Calculated properties

| Compound | Space group | Case | Functional | Remark | Result | expt. |
|---|---|---|---|---|---|---|
| TiNb2Ba3O9 | P-3m1 | - | PBEsol+DMFT | - | highest long-lived on-site d-electron moment in the paramagnetic (PM) phase 0.202 μB; largest instantaneous d-shell magnetic moment 1.458 μB; mass enhancement m*/m 1.247 | - |
| Ir2Cu2Ag2Ni | P1 | Cm ordering, 82% unlike pairs | DFT-r2SCAN | - | DOS near E_F (about ±0.4 eV) 1.066 states/eV per atom | - |
| BeCd5Se4Te2 | P3m1 | - | DFT-PBEsol | - | formation energy per atom -0.44 eV atom⁻¹ | - |
| Hg3SbI3 | Pm | - | WC | - | conduction-band effective mass 0.06 m0 | - |
| Sn2PbTe3 | C2/c | - | B3PW91 | - | calculated minimum direct band gap 0.943 eV | - |
| RhZnTi4 | P4/nmm | -1.5% strain applied along the [110] axis | DFT-r2SCAN | - | mean transverse normal strain 0.565 % | - |
| CuSrH4 | I4/mcm | - | DFT (LDA) | doubtful: it includes the strain energy of another functional's geometry | formation energy per atom -0.23 eV atom⁻¹ | - |
| ReSnF6 | R-3 | - | DFT-r2SCAN | - | conduction-band effective mass 2.04 m0 | - |
| Ir8Fe3 | C2/m | - | DFT-r2SCAN | - | DOS near E_F (about ±0.4 eV) 0.767 states/eV per atom; spin polarization ratio near the Fermi energy 0.35 %; maximum local spin moment 3.197 μB | - |
| AlSc2YN4 | Cm | - | SOGGA11 | - | formation energy per atom -1.49 eV atom⁻¹ | - |
| K2GeCl6 | I4/m | - | DFT-r2SCAN | - | average volume per atom 25.9 Å³/atom | - |
| Pd5Si2 | C2/c | under 4 GPa pressure | DFT-r2SCAN | - | DOS near E_F (about ±0.4 eV) 0.302 states/eV per atom | - |
| CsSbTe2 | R3m | - | DFT-HSE06 | - | conduction-band effective mass 0.16 m0 | - |
| Al6Co5Pt | Cmmm | - | DFT-r2SCAN | doubtful | wavenumber of the lowest-lying optical phonon at the Brillouin zone centre (negative if imaginary) 124.4 cm-1 | - |
| VSiGe | P3_112 | - | MS1 | - | DOS near E_F (about ±0.2 eV) 0.563 states/eV per atom | - |
| Zr4AsSe5 | C2/m | (001) plane strained biaxially by +2.4% | MACE-MPA-0 (machine-learned potential) | - | average volume per atom 24.8 Å³/atom | - |
| Sr2S3 | P-1 | - | RPA@r2SCAN | - | formation energy per atom -1.90 eV atom⁻¹ | - |
| MgCa | Pnma | - | optPBE-vdW | - | formation energy per atom -0.05 eV atom⁻¹ | - |
| ScHfBi | P4/nmm | - | WC | - | average volume per atom 23.7 Å³/atom | - |
| NiMn4C2As | P-6m2 | (11-20) plane strained biaxially by +0.8% | DFT-HSE06 | - | net magnetization 1.43 μ_B/atom | - |
| SnNiIr2 | P4/mmm | - | AM05 | - | average volume per atom 14.4 Å³/atom | - |
| PtNi3La4O10 | P-1 | (001) plane strained biaxially by -3% | DFT-r2SCAN | - | net magnetization 0.22 μ_B/atom | - |
| GaAl3P3Bi | R3m | - | GFN1-xTB (tight binding) | - | Hill-averaged shear modulus G_H 25.07 GPa; Young's modulus (Voigt–Reuss–Hill average) 65.61 GPa; elastic modulus C11 93.98 GPa; elastic modulus C12 43.61 GPa; elastic modulus C13 34.16 GPa; elastic modulus C33 102.4 GPa | - |
| AuCuSO | R3m | on the lattice of LaCuSO | DFT-PBEsol | - | mean nearest-neighbour (NN) spacing 2.109 Å; mean distance between the gold site and the 3 closest atoms 2.563 Å | - |
| CoPS | Pmn21 | - | DFT-PBEsol | - | average volume per atom 13.0 Å³/atom | - |
| B5Al2As3Sb4 | R3m | - | PET-OMAD-S (machine-learned potential) | without LO-TO splitting | highest-frequency Γ mode without LO–TO splitting 653 cm-1 | - |
| NiPt2Zr | I4/mmm | - | DFT-r2SCAN | - | average volume per atom 15.3 Å³/atom | - |
| Ag2K2Rb2AsP | P1 | P1 ordering, 50% unlike pairs | MACE-MPA-0 (machine-learned potential) | - | energy difference ΔE with respect to the Pm ordered configuration -0.087 meV/atom | - |
| Ni2LaS4 | I4_1/a | FM state | PBEsol+U | - | maximum local spin moment 0.112 μB | - |
| TiVAs | P-62m | - | DFT-PBEsol | - | net magnetization 0.34 μ_B/atom | - |
| C5H5BO4 | P2_1/c | - | rVV10 | - | average volume per atom 9.5 Å³/atom | volume = 10.04 Å³/atom (100 K, diffraction) |
| MnCoO2F2 | Cmmm | - | r2SCAN+rVV10 | not the ground state | density 4.845 g/cc; mean nearest-neighbour (NN) spacing 1.916 Å; unit-cell edge length a 6.050 Å; b 6.982 Å; c-axis length 2.983 Å; mean distance between the cobalt site and the 6 closest atoms 1.974 Å | - |